MACE-MPA-0 (machine-learned potential) gives BiS₃Sc₄ [I4/mmm, no. 139] an elastic constant C44 of 29.38 GPa, a Poisson's ratio (Hill average) of 0.268, a longitudinal speed of sound in a polycrystal of 5.239 km/s, a transverse speed of sound in a polycrystal of 2.951 km/s and an elastic Debye temperature of 358.1 K.
PET-OMat-S (machine-learned potential) predicts that Cu₃Ni₂Zr [P6/mmm, no. 191] has an elastic constant C44 of 56.37 GPa, a Poisson's ratio (Hill average) of 0.316, a longitudinal speed of sound in a polycrystal of 5.305 km/s, a transverse speed of sound in a polycrystal of 2.751 km/s and an elastic Debye temperature of 385.7 K.
In the lab, HgTe (F-43m) shows a Poisson's ratio of 0.344 (isotropic average of measured elastic constants), a longitudinal speed of sound of 2.76 km/s (298 K) and a Debye temperature of 147.5 K. AM05 predicts that wurtzite mercury(II) telluride has an elastic constant C44 of 10.89 GPa, a Poisson's ratio (Hill average) of 0.351, a longitudinal speed of sound in a polycrystal of 2.760 km/s, a transverse speed of sound in a polycrystal of 1.321 km/s and an elastic Debye temperature of 134.8 K.
EAM (force field) predicts that Ag₂AlTi [P4/mmm, no. 123] (remark: doubtful: it relaxed to a cell whose proportions differ from the given one's by over 8%) has an elastic constant C44 of 36.20 GPa, a Poisson's ratio (Hill average) of 0.378, a longitudinal speed of sound in a polycrystal of 4.451 km/s, a transverse speed of sound in a polycrystal of 1.974 km/s and an elastic Debye temperature of 256.7 K.
MACE-MPA-0 (machine-learned potential) predicts that Ag₄Zn₃ [I4/mmm, no. 139] (remark: doubtful: it relaxed to a cell whose proportions differ from the given one's by over 8%) has an elastic constant C44 of 39.38 GPa, a Poisson's ratio (Hill average) of 0.381, a longitudinal speed of sound in a polycrystal of 3.382 km/s, a transverse speed of sound in a polycrystal of 1.485 km/s and an elastic Debye temperature of 196.1 K.
PET-OMat-S (machine-learned potential) predicts that GdYP2 [R-3m] has an elastic constant C44 of 65.51 GPa, a Poisson's ratio (Hill average) of 0.234, a longitudinal speed of sound in a polycrystal of 5.176 km/s, a transverse speed of sound in a polycrystal of 3.049 km/s and an elastic Debye temperature of 352.6 K.
DFT (LDA) gives CuLiSe [P6₃/mmc, no. 194] (remark: doubtful: it relaxed to a cell whose proportions differ from the given one's by over 8%) an elastic constant C44 of 14.82 GPa, a Poisson's ratio (Hill average) of 0.355, a longitudinal speed of sound in a polycrystal of 3.983 km/s, a transverse speed of sound in a polycrystal of 1.890 km/s and an elastic Debye temperature of 254.2 K.
SevenNet-l3i5 (machine-learned potential) gives Na2TlPO4 [I-42m] an elastic constant C44 of 16.32 GPa, a Poisson's ratio (Hill average) of 0.344, a longitudinal speed of sound in a polycrystal of 3.859 km/s, a transverse speed of sound in a polycrystal of 1.881 km/s and an elastic Debye temperature of 253.4 K.
MACE-MPA-0 (machine-learned potential) gives Au₃Co₃Fe [R3m, no. 160] an elastic constant C44 of 56.03 GPa, a Poisson's ratio (Hill average) of 0.352, a longitudinal speed of sound in a polycrystal of 4.046 km/s, a transverse speed of sound in a polycrystal of 1.932 km/s and an elastic Debye temperature of 264.6 K.
MACE-MPA-0 (machine-learned potential) gives Hf₃Si₂Te₂Zr [P3m1, no. 156] an elastic constant C44 of 104.6 GPa, a Poisson's ratio (Hill average) of 0.199, a longitudinal speed of sound in a polycrystal of 4.599 km/s, a transverse speed of sound in a polycrystal of 2.819 km/s and an elastic Debye temperature of 332.5 K.
SevenNet-l3i5 (machine-learned potential) gives AlGaMn₂ [P4/mmm, no. 123] an elastic constant C44 of 62.25 GPa, a Poisson's ratio (Hill average) of 0.305, a longitudinal speed of sound in a polycrystal of 5.515 km/s, a transverse speed of sound in a polycrystal of 2.924 km/s and an elastic Debye temperature of 410.1 K.
PET-OMat-S (machine-learned potential) gives Al₅IrNi₃Ru [P4mm, no. 99] an elastic constant C44 of 113.2 GPa, a Poisson's ratio (Hill average) of 0.278, a longitudinal speed of sound in a polycrystal of 6.185 km/s, a transverse speed of sound in a polycrystal of 3.433 km/s and an elastic Debye temperature of 487.8 K.